## IrRh3Pt12 [No. 44]
r²SCAN results
computed E_gap: 0.0 eV

## Sr3MoO6 [No. 14], +2% biaxial strain parallel to (100), zero out-of-plane strain
HSE results
computed E_gap: 3.6 eV

## SrO [No. 221], 20 GPa
r2SCANh results
computed E_gap: 4.0 eV
lab value: SrO (Fm-3m) at ambient pressure: band gap 5.7 eV

## Ba4BiTe2Br [No. 139]
HSE results
computed E_gap: 1.1 eV

## Au5AgSb [P4/mmm]
r²SCAN results
computed E_gap: 0.0 eV

## ScRh2Ga4 [No. 166]
GGA-PBEsol results
computed E_gap: 0.0 eV

## Ba3Mn2FeO9 [No. 156]
TM results
computed E_gap: 0.0 eV

## MnRu2Li [No. 166], 6 GPa
r²SCAN results
computed E_gap: 0.0 eV

## LaAuTe2 [No. 7]
revM06 results
computed E_gap: 3.3 eV

## Lu3FeO6 [No. 36], in the La3FeO6 lattice
PBEsol+DMFT results
remark: doubtful: a control may not isolate what it is meant to, or may not be quite as described
computed E_gap: 3.6 eV

## ordered CdSe0.2Te0.8 [No. 82], shear strain of +6.75% between the [110] and [001] directions
GGA-PBEsol results
computed E_gap: 0.4 eV
lab value: unstrained CdSe0.2Te0.8 (alloy, F-43m): band gap 1.43 eV (photoluminescence)

## VP4 [C2/c], +1% biaxial strain in the (100) plane
LDA results
computed E_gap: 0.0 eV

## MoTiGaC [No. 164], in the MoCrGaC lattice
HSE results
computed E_gap: 0.0 eV

## lithium niobate-type MgTiO3, +1% (0001) biaxial strain
DD-RSH-CAM results
computed E_gap: 6.6 eV
lab value: unstrained MgTiO3 (geikielite, R-3): band gap 3.7 eV

## ScTi4Al5 [No. 123]
GGA-PBEsol results
computed E_gap: 0.0 eV

## Ag3Zn [No. 221], in the Ag3Hg lattice
HSE results
computed E_gap: 0.0 eV

## RbCuF6 [No. 148]
HSE results
remark: doubtful: two programs disagree under PBEsol
computed E_gap: 2.8 eV

## La3NbO7 [No. 63], +1.6% uniaxial strain parallel to [010]
HSE results
computed E_gap: 4.5 eV
lab value: unstrained La3NbO7 (phase not stated): band gap 3.9 eV (powder)

## HfV3S5Te3 [No. 156]
r2SCAN+D3(BJ) results
computed E_gap: 0.0 eV

## BaTaO3 [No. 194]
HSE results
computed E_gap: 0.0 eV

## FrKNaSb [No. 164], in the FrRbNaSb lattice
B1WC results
computed E_gap: 0.9 eV

## In [No. 139], +3% uniaxial strain parallel to [001]
HSE results
computed E_gap: 0.0 eV
lab value: unstrained In (I4/mmm): band gap 0 eV (a metal, no gap)

## Ti3RuCoCu [I4/mmm]
PBEsol+DMFT results
computed E_gap: 0.0 eV

## C2H3AuClN [No. 11], 1.5 GPa
HSE06+D3(BJ) results
computed E_gap: 4.2 eV